crystal; symmetry; system; experiment; functional; result
cubic K2SiF6; Fm-3m; +2% biaxial strain in the (001) plane; unstrained K2SiF6 (Fm-3m): optical gap = 9.6 eV (powder, 7.3 K, exciton peak in synchrotron VUV luminescence excitation spectrum); GGA-PBE; computed electronic band gap 7.04 eV
TiNbO4; Cmmm; uniaxial [100] strain of -2.25%, laterally clamped; -; PET-MAD-S 1.6 (machine-learned potential); "elastic strain energy 8.930 meV per atom; σ (uniaxial, tension positive) -11.77 GPa"